Simulation summary

Compound	Symmetry	System	Functional	Remark	Highest phonon wavenumber at q = 0 (without LO–TO splitting) [1/cm]	expt.
InTe	I4/mcm	-	DFT-r2SCAN	without LO-TO splitting	187	-
YInAl$_2$N$_4$	P4/mmm, No. 123	-	PET-OMat-S+D3(BJ) (machine-learned potential)	without LO-TO splitting	758	-
wurtzite GaSb	P63mc	-1.5% uniaxial strain along [0001], other dimensions held	DFT-PBE	without LO-TO splitting	213	unstrained GaSb (zinc blende, F-43m): highest zone-centre phonon 225.6 cm⁻¹ (Raman scattering)
NaBrF	I4/mmm, No. 139	-	DFT (LDA)	without LO-TO splitting	365	-
AlB3N2As2	R3m	-	PET-OMat-S (machine-learned potential)	without LO-TO splitting	1017	-
wurtzite InP	-	+1% biaxial strain in the (0001) plane	GFN1-xTB (tight binding)	without LO-TO splitting	331	unstrained InP (zinc blende (B3), F-43m): highest zone-centre phonon 306.9 cm⁻¹ (confocal micro-Raman)
cuprite Cu$_2$O	-	+3% uniaxial strain along [111]	MACE-MPA-0+D3(BJ) (machine-learned potential)	without LO-TO splitting	640	unstrained Cu2O (Pn-3m): highest zone-centre phonon 79 meV (Γ4- (Γ15-) mode)
HfTiS4	P-3m1	+2% biaxial strain in the (0001) plane, other dimensions held	rev-vdW-DF2	without LO-TO splitting	331	-
PbSrHf2O6	P4mm	on the lattice of PbSrTi2O6	DFT-PBE	doubtful; without LO-TO splitting	852	-
Sc$_2$Te$_3$	C2/c, No. 15	+3% biaxial strain in the (001) plane	DFT-PBEsol	without LO-TO splitting	224	-
PbZnSSe	P3m1, No. 156	-1.5% uniaxial strain along [0001]	rev-vdW-DF2	without LO-TO splitting	237	-
wurtzite ZnO	P63mc	+0.75% uniaxial strain along [11-20]	Tersoff (force field)	without LO-TO splitting	673	unstrained ZnO (P63mc): highest zone-centre phonon 551.7 cm⁻¹ (single crystal, 10 K, inelastic neutron scattering)
PtS$_2$	P$\bar{3}$m1, No. 164	+1.6% uniaxial strain along [1-100], other dimensions held	GFN1-xTB (tight binding)	without LO-TO splitting	330	PtS2 (P-3m1): highest zone-centre phonon 343 cm⁻¹ (film, Raman)
NbSi4C3Ge2	P3m1	-	GFN1-xTB (tight binding)	without LO-TO splitting	755	-
Cd2SeTe	P3m1	-	AM05	without LO-TO splitting	178	-
L10 PtFe	P4/mmm	-	EAM (force field)	without LO-TO splitting	232	-